Crystal, Symmetry, System, Functional, WF [eV], experimental value
TaS2, P63/mmc, (0001) surface, r2SCAN meta-GGA, 5.95, TaS2 (P63/mmc): work function 5.6 eV